WC run on LaSr5 in P4/mmm finished: V/N = 45.5 Å³ per atom
LDA run on MoNi4 in I4/m finished: V/N = 10.9 Å³ per atom; vs lab value: volume 11.66 Å³/atom (diffraction)
HSE06 run on AuGe4 in Ccce, (010) in-plane biaxial strain of +2.4% finished: V/N = 19.3 Å³ per atom
PBEsol run on KBaI2Br in Pmmm, at 1.5 GPa, started as P21/m finished: V/N = 37.7 Å³ per atom